{"compound": "CsNiCl3", "space_group": "P63/mmc, hexagonal", "method": "DFT-r2SCAN", "maximum local spin moment [μB]": 1.558, "lab value": "ordered moment = 1.05 μB (for Ni, extrapolated to 0 K)"}
{"compound": "Tl2CuVO4", "space_group": "P21, monoclinic", "method": "DFT-r2SCAN", "maximum local spin moment [μB]": 0.000}
{"compound": "Ni2Cu2N", "space_group": "P4/mmm, tetragonal", "system": "-0.8% uniaxial strain along [110]", "method": "r2SCAN+rVV10", "maximum local spin moment [μB]": 0.527}
{"compound": "KYCu2O4", "space_group": "Amm2, orthorhombic", "method": "TPSS", "remark": "doubtful", "maximum local spin moment [μB]": 0.248}
{"compound": "Cs2FeGaS4", "space_group": "C2, monoclinic", "system": "+3% biaxial strain in the (001) plane, other dimensions held", "method": "DFT-r2SCAN", "maximum local spin moment [μB]": 3.643}
{"compound": "CrNiSe2", "space_group": "P-3m1, trigonal", "system": "at 5 GPa", "method": "DFT-HSE06", "maximum local spin moment [μB]": 3.163}
{"compound": "Fe3GeO5", "space_group": "Pmn21, orthorhombic", "method": "PBE+U", "maximum local spin moment [μB]": 3.730}
{"compound": "MnCr4O7", "space_group": "Cc, monoclinic", "method": "PBE+U", "maximum local spin moment [μB]": 4.520}